DFT results

vdW-DF3-opt2 gives rubidium tetrachlorocuprate in #64 a spin moment of Cu of 0.42 μB.

DFT (PBEsol) predicts that monoclinic copper(II) fluoride has a spin moment of Cu of 0.60 μB. Experimentally, CuF2 (P21/c) has an ordered moment of 0.75 μB (for Cu, at 1.9 K, by neutron diffraction, on a powder).

r2SCAN with its own U and V predicts that paramelaconite (Cu4O3) (structure from r2SCAN relaxation) has a spin moment of Cu of 0.72 μB. Experiment gives it an ordered moment of 0.46 μB (for Cu, on Cu²⁺, the only magnetic site, by neutron diffraction, on a natural single crystal).

revTPSS gives copper aluminate in #227 a spin moment of Cu of 0.64 μB.

hybrid DFT (HSE06) gives Ho-211 (BaHo2CuO5) (remark: 4f moments left out) a spin moment of Cu of 0.71 μB.

r2SCAN+D4 gives orthorhombic copper germanate in #51 a spin moment of Cu of 0.69 μB.

r2SCAN+U predicts that Ba2YCu4O8 in Cmmm has a spin moment of Cu of 0.58 μB.

r2SCAN+U gives CuCd(SeO3)2 in P21/c a spin moment of Cu of 0.71 μB.